compound; symmetry; system; experimental value; method; remark; mean atomic volume [Å³/atom]
Ta6NbC7; Immm; +1% biaxial strain in the (010) plane; -; DFT-PBEsol; -; 11.1
YInN2; P4/mmm; -; -; DFT-PBE; -; 14.0
Al4N2PAs; Pm; -; -; PET-OMat-S (machine-learned potential); -; 15.7
L12 PtNi3; -; -; -; DFT-PBEsol; -; 11.7
MoV3O6; R3; -; -; DFT-r2SCAN; doubtful; 10.3
ordered Hg0.5Zn0.5S; P3m1; -0.5% biaxial strain in the (10-10) plane; -; PBE+D3(BJ); -; 22.7
cubic Co3O4; -; +0.75% uniaxial strain along [001]; unstrained Co3O4 (Fd-3m): volume 9.37 Å³/atom (diffraction); PET-MAD-S 1.6 (machine-learned potential); -; 9.0
InGa3Se3S; P3m1; at 1.5 GPa; -; MACE-MPA-0+D3(BJ) (machine-learned potential); -; 24.0
Mo; -; -; volume 15.59 Å³/atom (diffraction); DFT-r2SCAN; -; 15.6
AlInSc2N4; C2/m; +2.4% uniaxial strain along [100]; -; DFT-PBE; -; 11.3
Cu3PS4; Pm; -1.6% biaxial strain in the (001) plane; unstrained Cu3PS4 (Pmn21): volume 17.52 Å³/atom (diffraction); DFT-r2SCAN; -; 17.1
Ag5In3O4; Cm; at 10 GPa; -; DFT-PBEsol; -; 15.9
Cu2CeSiGe; I4mm; +0.8% biaxial strain in the (100) plane; -; PET-OMat-S (machine-learned potential); -; 17.1
Co2FeAl; Cmmm; Cmmm order with 67% unlike pairs; -; PET-OMat-S (machine-learned potential); -; 11.6
GaInO3; R-3; -2.4% uniaxial strain along [1-100]; unstrained GaInO3 (P63/mmc): volume 11.42 Å³/atom (diffraction); DFT-PBEsol; -; 11.3
BaB2S4; Cc; +1.2% biaxial strain in the (100) plane; unstrained BaB2S4 (Cc): volume 20.99 Å³/atom (diffraction); DFT-PBEsol; -; 21.0
AlBiO3; R-3c; at 2.5 GPa; -; DFT (LDA); -; 10.4
orthorhombic tridymite (SiO2); C2221; +0.8% uniaxial strain along [100]; unstrained SiO2 (C2221): volume 15.08 Å³/atom (diffraction); DFT-PBE; -; 15.9
Ti; Fm-3m; -; Ti (P63/mmc): volume 17.66 Å³/atom (diffraction); EAM (force field); -; 17.9
GaBNP; P-6m2; -; -; PBE+D3(BJ); -; 14.9
Cu2Ni2MnMg; Cmc21; -; -; DFT-PBE; -; 13.2
In2Sb2Se3Te3; Imm2; -3% uniaxial strain along [001]; -; DFT (LDA); -; 26.8
SnCSi2O8; C2; -2.25% biaxial strain in the (001) plane; -; MACE-MPA-0 (machine-learned potential); -; 12.3
ordered WGe0.5Si1.5; C2/m; +1.5% uniaxial strain along [100]; -; SevenNet-0 (machine-learned potential); -; 14.2